DFT results

Formula, Space group, Case, measured, Method, Remark, Volume [Å³/atom]
AgZnNbO₄, "I4̄, #82", -, -, r2SCAN meta-GGA, -, 16
CaAl2, R-3m, -, CaAl2 (Fd-3m): volume = 21.49 Å³/atom (diffraction), PET-MAD-S 1.6 (machine-learned potential), doubtful: it relaxed to a cell whose proportions differ from the given one's by over 8%, 24
rock-salt InP, -, at 1 GPa, InP (F-43m) at ambient pressure: volume = 25.27 Å³/atom (diffraction), vdW-DF-C09, -, 21
Fe4Sb4Se3S, P1, at 20 GPa, -, r2SCAN meta-GGA, -, 16
Hf₆ScGaN, "P3m1, #156", -, -, r2SCAN-L, -, 19
C₂HgN₂Se₂, "P2₁/c, #14", -3% uniaxial strain along [010], -, HSE06+D3, -, 22
Ag₂MnSiS₄, "I4̄2m, #121", spins parallel, -, vdW-DF2, -, 23
CrRu2ZnN, P4/mmm, -, -, SevenNet-0 (machine-learned potential), -, 13
TaNb₃As₂N₂, "Cm, #8", -, -, r2SCAN meta-GGA, -, 14
Al₂InGaSe₂S₂, "Cm, #8", Cm order with 0% unlike pairs, -, HSE06+D3, -, 26
FePd₆Mn, "P4/mmm, #123", -, -, DFT (PBEsol), -, 14
CaOF, "C2/m, #12", +2.4% biaxial strain in the (001) plane, -, SevenNet-0 (machine-learned potential), -, 14